DFT results

vdW-DF-cx predicts that gallium aluminum nitride (Ga2AlN3) (space group P3m1) has a mean atomic volume of 11 Å^3/atom.
GGA-PBEsol predicts that a free-standing 2D crystal of Re2WS3Se3 (in-plane ε_xx = ε_yy = -2%) has an average nearest-neighbor distance of 2.411 angstrom, a geometric thickness (center to center of the outermost atoms) of 3.508 angstrom, a shortest W–X distance (X in the first shell) of 2.414 angstrom and a distance from W to its farthest first-shell neighbor of 2.548 angstrom.
PET-MAD-S 1.6 (machine-learned potential) gives SnGeSi2O8 (space group C2) (+1.5% (001) biaxial strain) a mean atomic volume of 16 Å^3/atom.
GGA-PBE predicts that hafnium niobium molybdenum nitride (HfNb2MoN4) (space group Cm) (uniaxial strain ∥ [001]: +1.5%, transverse dimensions constant) has an average nearest-neighbor distance of 2.199 angstrom, a shortest Mo–X distance (X in the first shell) of 2.167 angstrom and a distance from Mo to its farthest first-shell neighbor of 2.210 angstrom.
revPBE gives indium gallium aluminum arsenide (InGaAlAs3) (space group P3m1) (uniaxial strain ∥ [11-20]: +1.5%, transverse dimensions constant) (remark: doubtful: so small a gap may close between the k-points) a calculated band gap of 0.0 eV.
LDA gives AuI (gold(I) iodide) (space group P42/ncm) ((001) biaxial strain, ε_∥ = +4.5%, ε_⊥ = 0) a strain energy per atom of 16.85 meV/atom and an average of the two in-plane principal stresses (tension taken as positive) of 1.724 GPa.
GGA-PBEsol gives titanium tungsten carbide (Ti3W3C5) (space group Cm) a mean atomic volume of 11 Å^3/atom.
SevenNet-0 (machine-learned potential) gives LiCSe2 (space group P21/c) (remark: doubtful: it relaxed to a cell whose proportions differ from the given one's by over 8%) a mean atomic volume of 20 Å^3/atom.
PBE0 predicts that a free-standing 2D crystal of GeF4 (germanium tetrafluoride) has a calculated E_g (direct) of 7.577 eV.
GGA-PBEsol predicts that GeSi5 (space group Imm2) has a mean atomic volume of 20 Å^3/atom.
LDA+SOC predicts that Al4SbAs3 (space group P-43m) (remark: without LO-TO splitting) has a highest Γ-point phonon frequency of 387 cm^-1.
GGA-PBEsol predicts that Ga2AsCl (space group Pmn21) ((001) biaxial strain, ε_∥ = +2%, ε_⊥ = 0) has a softest optical mode frequency at q = 0 (negative if unstable) of 47.00 cm^-1.
PET-OMat-S (machine-learned potential) gives lanthanum iron aluminum oxide (La2FeAlO6) (space group R-3) a bulk elastic modulus of 64 GPa.
PBE+rVV10L predicts that L12 Pt3Ni (space group Pm-3m) (-3.6% (110) biaxial strain) has an average DOS within approximately ±0.4 eV of the Fermi level of 1.402 states/eV per atom and a maximum local spin moment of 0.795 Bohr magnetons.
GW (G₀W₀@PBE) predicts that La2O3 (lanthanum oxide) (space group P6/mmm) (input structure in space group P-62m) has a calculated band gap of 2.6 eV. In experiments on La2O3 (P-3m1), the band gap is 6.0 eV (indirect, approximate).
GGA-PBEsol predicts that SnGe2Se3 (space group P3m1) (remark: without LO-TO splitting) has a highest Γ-point phonon frequency of 189 cm^-1.
GGA-PBE predicts that lead tin selenide (Pb4SnSe5) (space group I4/mmm) has a mean atomic volume of 30 Å^3/atom.
GGA-PBE predicts that yttrium aluminum gallium nitride (YAl3Ga2N6) (space group P3m1) has a calculated E_g (direct) of 1.212 eV.
GGA-PBE predicts that Gd3InC (space group Pm-3m) has a mean atomic volume of 25 Å^3/atom.
PET-OMat-S (machine-learned potential) predicts that lithium hafnium oxide (Li8HfO6) (space group R-3) (+2% (0001) biaxial strain) has a strain energy per atom of 3.980 meV/atom and an average of the two in-plane principal stresses (tension taken as positive) of 3.472 GPa.
GGA-PBE gives ScNbO4 (scandium niobate) (space group P-4m2) a calculated E_g (direct) of 2.156 eV. Experimentally, ScNbO4 (monoclinic wolframite-type, P2/c) has a band gap of 4.8 eV (powder, UV-vis diffuse reflectance).
GGA-PBEsol gives NiFe (space group R-3m) (+0.5% biaxial strain in the (0001) plane) a lattice constant a of 2.481 angstrom, a lattice parameter c of 12.18 angstrom, a density ρ of 8.790 g/cm³, an average nearest-neighbor distance of 2.481 angstrom, a shortest Fe–X distance (X in the first shell) of 2.481 angstrom and a distance from Fe to its farthest first-shell neighbor of 2.484 angstrom. Measurements on unstrained NiFe (tetrataenite, P4/mmm) find a density of 8.275 g/cm³ (calculated from cell).
GGA-PBEsol gives ScGa4Al3N8 (space group Pm) (-2% uniaxial strain along [100]) a mean atomic volume of 11 Å^3/atom.
LDA predicts that zinc-blende ZnS (space group F-43m) (-3.6% (001) biaxial strain) has a strain energy per atom of 16.64 meV/atom and an average of the two in-plane principal stresses (tension taken as positive) of -4.097 GPa.